{"formula": "alpha-quartz GeO2", "sg": "P3221", "experimental value": "volume = 13.53 Å³/atom (diffraction)", "xc": "MACE-MPA-0 (machine-learned potential)", "volume [Å3/atom]": 14}